Formula & Symmetry & System & expt. & Theory & Remark & Result \\
\hline
Y$_{2}$PdAg intermetallic & No. 123 & (110)-oriented surface, 19.8 Å film & - & r²SCAN+rVV10 & - & surface energy 1.23 J/m2 \\
Sr$_{2}$Zn$_{2}$As$_{3}$ (strontium zinc arsenide) & No. 12 & cadmium at the zinc position ($\mathrm{Cd_{Zn}}$) (site 1 of 2), 1 in 12 & - & r²SCANh & - & theoretical widest gap near the Fermi level 0.799 eV; theoretical gap between filled and empty levels 0.799 eV \\
Sr$_{3}$NbTi$_{2}$O$_{9}$ (strontium niobium titanium oxide) & No. 65 & neutral vacant oxygen site ($\mathrm{Va_{O}}$) (site 4 of 4), 30-atom cell, from the pure elements & - & r2SCAN & - & defect formation energy 6.61 eV \\
Cd$_{2}$Hg$_{2}$SeTe$_{3}$ & No. 115 & zinc at the mercury position ($\mathrm{Zn_{Hg}}$), 1 in 8 & - & r2SCAN & - & lattice constant a 4.557 Å; lattice constant c 12.79 Å; mean distance from the doped site to its 4 nearest neighbours 2.668 Å; change in volume per atom -1.378 % \\
TaW$_{2}$SnS$_{8}$ (tantalum tungsten tin sulfide) & No. 8 & 2D sheet, 2 layers & - & r²SCAN+D3(BJ) & - & mean distance to the nearest neighbour 2.440 Å; height between the outermost atoms 9.280 Å; mean spacing of the layers 6.113 Å \\
CuSeO$_{4}$ & No. 15 & niobium at the selenium position ($\mathrm{Nb_{Se}}$), 1 in 6 & - & r2SCAN & - & lattice constant a 7.886 Å; lattice constant b 5.848 Å; lattice constant c 7.686 Å; mean distance from the doped site to its 4 nearest neighbours 1.849 Å; change in volume per atom 2.775 % \\
GaAl$_{2}$N$_{2}$As & No. 156 & neutral antisite nitrogen on the arsenic sublattice ($\mathrm{N_{As}}$) (site 2 of 2), 48-atom cell, from the pure elements & - & PET-OMat-S (machine-learned potential) & - & defect formation energy -1.52 eV \\
SrAu$_{2}$SiSe$_{4}$ & No. 23 & (100)-oriented surface, 9.8 Å film & - & SCAN+rVV10 & - & ionization energy 5.31 eV \\
La$_{6}$IrO$_{12}$ (lanthanum iridium oxide) & No. 148 & neutral vacant lanthanum site ($\mathrm{Va_{La}}$), 38-atom cell & - & r2SCAN & - & mean outward shift of the defect site's first shell of neighbours 0.278 Å; largest shift of a host atom 0.703 Å \\
Rb$_{3}$MoSe$_{4}$ (rubidium molybdenum selenide) & No. 217 & - & - & r2SCAN & - & largest spin moment on one atom 0.845 μB \\
Sr$_{2}$MgPd$_{3}$Ge$_{4}$ (strontium magnesium palladium germanide) & No. 115 & neutral vacant germanium site ($\mathrm{Va_{Ge}}$) (site 1 of 3), 30-atom cell, from the pure elements & - & BEEF-vdW & doubtful: it includes the strain energy of another functional's geometry & defect formation energy 0.63 eV \\
CaMnF6 & C2/m & - & - & PBEsol & - & volume 15.4 Å³/atom \\
RbPb$_{2}$Br$_{5}$ (rubidium lead bromide) & No. 69 & indium at the lead position ($\mathrm{In_{Pb}}$), 1 in 8 & undoped RbPb2Br5 (tetragonal layered, I4/mcm): optical gap 3.51 eV (powder, optical absorption spectroscopy) & B3PW91 & - & theoretical widest gap near the Fermi level 1.664 eV; theoretical gap between filled and empty levels 1.552 eV; net spin moment of the cell 1 μB; largest spin moment on one atom 0.403 μB \\
Ti$_{6}$CO$_{2}$ & No. 58 & (001)-oriented surface, 13.3 Å film & - & r²SCAN+D3(BJ)-ATM & - & work function 3.15 eV \\
Ti$_{6}$CoCu$_{5}$ intermetallic & No. 35 & (010)-oriented surface, 6.5 Å film & - & r²SCAN+rVV10 & - & surface energy 2.06 J/m2 \\
Y$_{2}$Pt$_{6}$Al intermetallic & No. 12 & (001)-oriented surface, 12.0 Å film & - & HSE06 & - & work function 4.63 eV \\
ilmenite MgTiO$_{3}$ & - & palladium at the magnesium position ($\mathrm{Pd_{Mg}}$), 1 in 8 & undoped MgTiO3 (R-3): band gap 3.7 eV (298 K) & HSE06 & - & theoretical widest gap near the Fermi level 2.900 eV; theoretical gap between filled and empty levels 2.900 eV; net spin moment of the cell 2 μB; largest spin moment on one atom 1.374 μB \\
PtPd$_{8}$Sn$_{2}$ intermetallic & No. 71 & - & - & PBEsol & without LO-TO splitting & top optical phonon 211 cm-1 \\
Ag$_{3}$ZnIn$_{8}$ intermetallic & No. 221 & (111)-oriented surface, 3.8 Å film & - & LDA & - & work function 4.29 eV \\
In2Ga4PSb5 & P3m1 & Sn substituting for Sb (site 1 of 5), 1 in 20 & - & HSE06 & - & theoretical gap between filled and empty levels 0.000 eV \\
MgNbPd6 & P4/mmm & Mo substituting for Nb, 1 in 4 & - & r2SCAN & - & lattice constant a 3.938 Å; lattice constant c 7.823 Å; mean distance from the doped site to its 12 nearest neighbours 2.739 Å; change in volume per atom -0.377 % \\
Ti$_{2}$Sn$_{3}$S$_{6}$Se$_{4}$ & No. 2 & chlorine at the sulfur position ($\mathrm{Cl_{S}}$) (next to 1 Ti), 1 in 12 & - & PET-MAD-S 1.6 (machine-learned potential) & doubtful: it includes the strain energy of another functional's geometry & substitution energy -0.97 eV \\
SrMg$_{2}$Zn$_{2}$ intermetallic & No. 139 & (100)-oriented surface, 13.3 Å film & - & r2SCAN & - & mean distance to the nearest neighbour 2.793 Å; distance between the film's outermost nuclei 10.88 Å; shortest distance between two atoms 2.490 Å \\
MgZr$_{3}$Ni$_{8}$ intermetallic & No. 8 & - & - & HSE06 & - & density of states within about 0.4 eV of the Fermi level 0.515 states/eV per atom \\